First-principles data

HSE06 run on K3AuI2 (I4/mmm) finished: lowest optical phonon at the zone centre (negative if imaginary) = 22.08 cm⁻¹
r²SCAN+SOC run on BaPdZn2 (R-3m), +1.2% biaxial strain in the (0001) plane finished: volume = 24.5 Å³/atom
r²SCAN+D3(BJ) run on HfSn4S6Se4 (P3m1), +1.5% equibiaxial strain in (0001), other strain components zero finished: lowest optical phonon at the zone centre (negative if imaginary) = 12.27 cm⁻¹
PET-OMat-S (machine-learned potential) run on SiC (C2/m), -2.4% uniaxial strain along [100] (remark: without LO-TO splitting) finished: highest zone-center phonon frequency = 987 cm-1; vs expt.: unstrained SiC (3-layer polytype, F-43m): highest zone-centre phonon = 795 cm⁻¹ (Raman)
PBEsol run on CaNiZn4 (P-6m2) finished: bulk modulus = 86 GPa
PBEsol run on SrPdPt2O6 (Cmmm) finished: volume = 12.2 Å³/atom
DD-RSH-CAM+SOC run on M'-YTaO4 (P2/c) finished: computed band gap = 7.04 eV; vs expt.: optical gap = 5.1 eV (at an unstated temperature, from absorption and luminescence, on a powder)
PBEsol run on Fe4Al3GaGe4 (I4mm) finished: formation energy = -0.28 eV/atom
r²SCAN run on Si (Ia-3), +3% uniaxial strain along [001] finished: lowest optical phonon at the zone centre (negative if imaginary) = 174.5 cm⁻¹
rev-vdW-DF2 run on SrCu4Sb2 (R-3m) finished: formation energy = -0.25 eV/atom
r²SCAN run on KSbSe2 (C2/c) finished: formation energy = -0.82 eV/atom
HSE06 run on D03 Fe3Al (remark: without LO-TO splitting) finished: highest zone-center phonon frequency = 295 cm-1
HSE06 run on kesterite Ag2ZnSiS4, uniaxial [110] strain of +1.6%, laterally clamped finished: mean distance to the nearest neighbour = 2.280 Å, shortest distance from Ag to its first shell of neighbours = 2.567 Å, longest distance from Ag to its first shell of neighbours = 2.641 Å
PBEsol run on Ta3Mo5 (Amm2) finished: phonon-limited resistivity at 300 K = 5.5 μΩ cm
rev-vdW-DF2 run on HfSnS4 (P3m1), -0.75% biaxial strain in the (0001) plane finished: volume = 22.7 Å³/atom
r²SCAN run on Y2LuAlO6 (R-3) finished: mean electronic relative permittivity = 3.986, long-wavelength refractive index (mean over directions) = 1.997, birefringence (extraordinary less ordinary index) = -0.133
HSE06 run on orthorhombic PtSi finished: volume = 14.9 Å³/atom; vs expt.: volume = 14.95 Å³/atom (diffraction)
r²SCAN+D4 run on MgCdTe2 (Pmc2_1) finished: volume = 34.1 Å³/atom
HSE06 run on Sr3CuAg2As3 (R32), at 4 GPa finished: lowest optical phonon at the zone centre (negative if imaginary) = 70.42 cm⁻¹
DD-r²SCANH run on KTlI2 (R3m), same cell size and shape as RbTlI2 finished: computed band gap = 4.73 eV
r²SCAN run on Si5Ge3Sn2 (R3m), at p = 1 GPa finished: volume = 23.3 Å³/atom
PET-OMat-S (machine-learned potential) run on CoCuSn4 (P4/mmm) finished: elastic constant C44 = 19.50 GPa, Poisson's ratio (Hill average) = 0.333, longitudinal speed of sound in a polycrystal = 3.473 km/s, transverse speed of sound in a polycrystal = 1.740 km/s, elastic Debye temperature = 209.8 K
PBEsol run on Sr4Te3S (Pm-3m) finished: formation energy = -1.78 eV/atom
PET-MAD-S 1.6 (machine-learned potential) run on RbKAuAs (Ama2) finished: lowest optical phonon at the zone centre (negative if imaginary) = 35.49 cm⁻¹
PBEsol run on YTeH (P6_3/mmc) finished: computed smallest direct gap = 1.557 eV
r²SCAN run on CsRbAg2S2 (P4mm) finished: formation energy = -0.75 eV/atom
HSE06 run on CaMn2Bi2 (P-3m1) (remark: not the ground state) finished: largest spin moment on one atom = 4.732 μB; vs expt.: ordered moment = 3.85 μB (trigonal CaAl2Si2-type, for Mn, neutron diffraction)
OFR2 run on AuBiO2 (P2_1/m) finished: volume = 17.2 Å³/atom
PBEsol run on FrRuF6 (R-3m) finished: net magnetic moment = 0.38 μB/atom
r²SCAN+D3(BJ)-ATM run on Sr2ScBiO6 (R-3) finished: formation energy = -2.72 eV/atom
PET-MAD-S 1.6 (machine-learned potential) run on Sn2CGe (P3m1) finished: bulk modulus = 72 GPa
PET-OMat-S (machine-learned potential) run on Cu2HgGeS3Te (Cm) finished: bulk modulus = 58 GPa